ScHf$_3$Ir$_{12}$ (space group P4/mmm), neutral vacancy on the iridium sublattice (site 3 of 5), 32-atom supercell by vdW-DF2 → D(E) averaged from about 0.4 eV below to about 0.4 eV above E$_F$ 0.837 states/eV per atom
MoIr6Rh (space group P-6m2), neutral B interstitial, 24-atom cell by optB88-vdW → D(E) averaged from about 0.4 eV below to about 0.4 eV above E$_F$ 0.989 states/eV per atom
La$_2$Rh$_2$Au (space group Cmmm) by PBEsol → D(E) averaged from about 0.4 eV below to about 0.4 eV above E$_F$ 0.630 states/eV per atom
Zr$_5$Sb$_4$ (space group P6$_3$/mcm) by vdW-DF → D(E) averaged from about 0.4 eV below to about 0.4 eV above E$_F$ 0.606 states/eV per atom
Co$_{11}$Pb$_4$Si (space group Pm$\bar{3}$m) by LDA → D(E) averaged from about 0.4 eV below to about 0.4 eV above E$_F$ 1.357 states/eV per atom, degree of spin polarisation around E$_F$ -61.64 %, C11 178.3 GPa, C12 187.4 GPa, C44 31.39 GPa, highest zone-center phonon frequency of the computed cell 273.9 1/cm
VW4Ge2Si8 (space group Fmm2), neutral V-on-Ge antisite, 45-atom cell by PBEsol → D(E) averaged from about 0.4 eV below to about 0.4 eV above E$_F$ 0.256 states/eV per atom
orthorhombic SrCuO$_2$ by r2SCAN+SOC → D(E) averaged from about 0.4 eV below to about 0.4 eV above E$_F$ 0.174 states/eV per atom
Ni (space group Fm-3m) by PBEsol → D(E) averaged from about 0.4 eV below to about 0.4 eV above E$_F$ 1.522 states/eV per atom, degree of spin polarisation around E$_F$ -65.23 %, maximum local spin moment 0.616 μ_B; vs lab value: ordered moment = 0.6 μB (for Ni, reduced to saturation at 0 K)
NbW$_2$MoS$_8$ (space group Imm2) by HSE06+D3(BJ) → D(E) averaged from about 0.4 eV below to about 0.4 eV above E$_F$ 0.206 states/eV per atom
Zr$_2$Ti$_3$N$_5$ (space group Immm) by r2SCAN+SOC → D(E) averaged from about 0.4 eV below to about 0.4 eV above E$_F$ 0.421 states/eV per atom
Co$_2$AlGe (space group Fm$\bar{3}$m) by HSEsol → D(E) averaged from about 0.4 eV below to about 0.4 eV above E$_F$ 0.227 states/eV per atom, degree of spin polarisation around E$_F$ 8.01 %, maximum local spin moment 0.995 μ_B
Pt3Sn2 (space group Cmcm), Cd substituting for Sn (7-fold site), 1 in 12 by r2SCAN → D(E) averaged from about 0.4 eV below to about 0.4 eV above E$_F$ 0.380 states/eV per atom
Zr5CoPb3 (space group P63/mcm), Cu substituting for Co, 1 in 4 by rev-vdW-DF2 → D(E) averaged from about 0.4 eV below to about 0.4 eV above E$_F$ 0.889 states/eV per atom
Pt$_5$Se$_6$Te$_4$ (space group P$\bar{1}$), substitutional arsenic on the selenium site (site 2 of 3), 1-in-12 replacement by rev-vdW-DF2 → D(E) averaged from about 0.4 eV below to about 0.4 eV above E$_F$ 0.345 states/eV per atom
In$_7$Te (space group Fm$\bar{3}$m), neutral native indium interstitial, 32-atom supercell by optPBE-vdW → D(E) averaged from about 0.4 eV below to about 0.4 eV above E$_F$ 0.441 states/eV per atom
PtCu$_4$Ni$_2$ (space group P$\bar{1}$) by r2SCAN+rVV10 → D(E) averaged from about 0.4 eV below to about 0.4 eV above E$_F$ 0.832 states/eV per atom
AgSb3Te4 (space group I4/mmm) by HISS → D(E) averaged from about 0.4 eV below to about 0.4 eV above E$_F$ 0.357 states/eV per atom
Ni10Sn3 (space group P63/m), In substituting for Sn, 1 in 6 by HSE03 → D(E) averaged from about 0.4 eV below to about 0.4 eV above E$_F$ 0.731 states/eV per atom
Sr$_2$Ir$_2$GaGe (space group P4mm), substitutional indium on the germanium site, 1-in-4 replacement by OFR2 → D(E) averaged from about 0.4 eV below to about 0.4 eV above E$_F$ 0.455 states/eV per atom
W$_4$Mo$_3$ (space group R3m) by r2SCAN+SOC → D(E) averaged from about 0.4 eV below to about 0.4 eV above E$_F$ 0.485 states/eV per atom
CePd2Al2In6 (space group C2/m) by PBEsol (remark: doubtful) → D(E) averaged from about 0.4 eV below to about 0.4 eV above E$_F$ 0.922 states/eV per atom
rock-salt hafnium nitride (space group Fm$\bar{3}$m), substitutional cadmium on the hafnium site, x_Cd = 3.7% by HSE06 → D(E) averaged from about 0.4 eV below to about 0.4 eV above E$_F$ 0.229 states/eV per atom
In7AsSb6 (space group Cm) by HSE06 → D(E) averaged from about 0.4 eV below to about 0.4 eV above E$_F$ 0.055 states/eV per atom
Pd$_8$Si$_2$S (space group P$\bar{1}$), neutral vacancy on the palladium sublattice (13-fold site), 33-atom supercell by vdW-DF2 → D(E) averaged from about 0.4 eV below to about 0.4 eV above E$_F$ 0.414 states/eV per atom
Sr$_2$CuAgZn (space group Cm) by BEEF-vdW → D(E) averaged from about 0.4 eV below to about 0.4 eV above E$_F$ 0.553 states/eV per atom, energy of mixing ΔE$_{mix}$ (reference states: Sr$_2$Cu$_2$Zn and Sr$_2$Ag$_2$Zn, both in space group Immm) 5.968 meV atom⁻¹
lanthanum ferrite (LaFeO$_3$) (space group Imma), substitutional sulfur on the oxygen site (5-fold site), x_S = 4.17% by PBEsol → D(E) averaged from about 0.4 eV below to about 0.4 eV above E$_F$ 0.522 states/eV per atom, degree of spin polarisation around E$_F$ -64.98 %, cell spin magnetic moment 23.76 μ_B, maximum local spin moment 3.064 μ_B
Mo2V2S3Se5 (space group Pm), Nb substituting for Mo (next to 4 S and 2 Se), 1 in 4 by r2SCAN (remark: doubtful: the cells may be in different spin or electronic states, so their differences needn't come from the stated change) → D(E) averaged from about 0.4 eV below to about 0.4 eV above E$_F$ 0.394 states/eV per atom, cell spin magnetic moment 3.985 μ_B
TiRu$_2$Ni$_2$Al$_3$ (space group Amm2) by HSE06 (remark: doubtful: the k-mesh, or the interpolation on it, may be too coarse) → D(E) averaged from about 0.4 eV below to about 0.4 eV above E$_F$ 0.302 states/eV per atom
Pt$_7$NiSi$_8$ (space group Pm), substitutional iron on the platinum site (site 7 of 7), 1-in-14 replacement by vdW-DF-C09 → D(E) averaged from about 0.4 eV below to about 0.4 eV above E$_F$ 0.257 states/eV per atom
Be$_{12}$Pd (space group I4/mmm) by HISS → D(E) averaged from about 0.4 eV below to about 0.4 eV above E$_F$ 0.116 states/eV per atom
HfTiN (space group P3m1), substitutional oxygen on the nitrogen site, 1-in-9 replacement by PBEsol → D(E) averaged from about 0.4 eV below to about 0.4 eV above E$_F$ 0.742 states/eV per atom
Ca$_2$Pt$_3$PdGe$_4$ (space group P$\bar{4}$m2), neutral vacancy on the calcium sublattice, 30-atom supercell by r2SCAN+D3(BJ)+SOC → D(E) averaged from about 0.4 eV below to about 0.4 eV above E$_F$ 0.459 states/eV per atom